Calculated properties

optB86b-vdW gives L12 Fe3Ga (space group Pm-3m) a density of states within about 0.2 eV of the Fermi level of 0.565 states/eV per atom, a mean Fermi velocity of 2.679 10⁵ m/s, a spin polarisation near the Fermi level of -10.35 % and a largest spin moment on one atom of 2.315 μB. When Fe3Ga (Fm-3m) is measured, the ordered moment is 2.5 μB (for Fe).